How well do first-principles methods describe AsPO5 (P212121)?

Volume. Calculations give 11.14 Å³/atom with r2SCAN+rVV10, 11.26 Å³/atom with DFT (r2SCAN) and 11.27 Å³/atom with hybrid DFT (HSE06). Experiment gives 11.14 Å³/atom (diffraction).